{"formula": "Ga13 N11 O2", "sg": "No. 119", "xc": "GGA-PBEsol", "total magnetic moment per atom [μB per atom]": 0.00}
{"formula": "Cd1 In4 Mn1 O8", "sg": "No. 216", "case": "temperature: 300, grain: 50", "xc": "Boltzmann equation in r²SCAN+U", "average phonon linewidth-to-frequency ratio at room temperature from the Boltzmann transport equation with r2SCAN+U [%]": 1.46, "relative contribution of phonon coherences to the lattice thermal conductivity at room temperature (BTE, r2SCAN+U) [%]": 2.78}
{"formula": "Cr1 Mg4 S5", "sg": "No. 12", "xc": "r²SCAN", "total magnetic moment per atom [μB per atom]": 0.00}
{"formula": "chromium tantalate (CrTaO4)", "sg": "No. 13", "xc": "r²SCAN+U", "modulus of elasticity in shear [GPa]": 101, "Young's modulus [GPa]": 262, "experiment": "CrTaO4 (alloy, P42/mnm): shear modulus 107 GPa, Young's modulus 268 GPa"}
{"formula": "cristobalite-type phosphorus oxynitride", "sg": "No. 24", "xc": "G₀W₀@r²SCAN", "theoretical minimum direct band gap (G0W0+SOC) [eV]": 8.58, "theoretical energy difference between the lowest direct and fundamental quasiparticle gaps (G₀W₀ including spin–orbit coupling) [eV]": 0.52}
{"formula": "Li3 Sn4 Zn2", "sg": "No. 194", "xc": "r²SCAN", "modulus of elasticity in shear [GPa]": 30, "Young's modulus [GPa]": 74}
{"formula": "Mg5 N1 Sc2", "sg": "No. 166", "xc": "r²SCAN", "modulus of elasticity in shear [GPa]": 19, "Young's modulus [GPa]": 52}
{"formula": "zincblende beryllium selenide", "case": "temperature: 300", "xc": "Boltzmann equation in r²SCAN+rVV10", "direction-averaged lattice thermal conductivity κ_L at room temperature from dispersion-corrected r2SCAN [W m-1 K-1]": 105.4, "κ_lat along the lowest-conductivity axis (T = 300 K, BTE, r²SCAN) [W m-1 K-1]": 105.37, "κ_ph anisotropy ratio (max/min, 300 K, r2SCAN-BTE)": 1.00, "average phonon linewidth-to-frequency ratio at room temperature from the Boltzmann transport equation with r2SCAN [%]": 0.20, "proportion of κ_L due to wave-like phonon tunnelling at room temperature (Boltzmann equation, r2SCAN) [%]": 0.00}
{"formula": "N4 Os1 Tc7", "sg": "No. 194", "case": "(0001) surface plane", "xc": "r²SCAN", "surface energy [J m⁻²]": 1.80}
{"formula": "K2HfWO6", "sg": "Fm-3m", "xc": "r²SCAN+rVV10", "theoretical smallest valence-to-conduction band separation at the same k-point [eV]": 2.48}
{"formula": "Be1 N2 Zr1", "sg": "No. 122", "xc": "r²SCAN", "E_f [eV atom⁻¹]": -1.20}
{"formula": "Ca2 F1 O6 Ta2", "sg": "No. 227", "xc": "r²SCAN", "spin polarization of the current (negative for minority spin) [%]": 37, "smallest principal value of the plasma frequency tensor [eV]": 0.50, "largest principal plasma frequency [eV]": 0.50, "resistivity–MFP product [10⁻¹⁶ Ω m²]": 219.3, "ρλ figure of merit along the optimum axis [10⁻¹⁶ Ω m²]": 219.3, "ρ × λ (worst-case axis) [10⁻¹⁶ Ω m²]": 219.3}